HSE06 run on LuC2 (C2/c, no. 15) finished: volume per atom = 13.0 Å³ per atom
r2SCAN run on Al2AsBi (I-42d, no. 122) finished: ΔE_f = -0.28 eV/atom
HSE06 run on Sb2Ga2S5Se (C2) (remark: doubtful) finished: hole effective mass m_h* harmonically averaged over directions = 0.920 m_e
LDA run on CoFeTi2 (P4/mmm, no. 123) finished: N(E) within ~0.2 eV of E_F = 0.995 states/eV per atom, Fermi velocity averaged over the Fermi surface = 2.635 10⁵ m/s, maximum local spin moment = 0.000 Bohr magnetons
optPBE-vdW run on C4H4BI3N2 (P-1) finished: conduction-band effective mass = 3.32 m_e
LDA run on AsS (C2/c, no. 15) finished: calculated band-gap energy = 1.73 eV [experiment: AsS (realgar, P21/c): band gap 2.5 eV]
vdW-DF-cx run on Cu3Au-type Pt3V finished: ΔE_f = -0.44 eV/atom [experiment: Pt3V (I4/mmm): formation enthalpy -110 kJ/mol (direct synthesis calorimetry at 1473 K)]
HSE06 run on TiHfCa2O6 (I4/m, no. 87), external pressure of 6 GPa finished: calculated lowest direct bandgap = 4.688 eV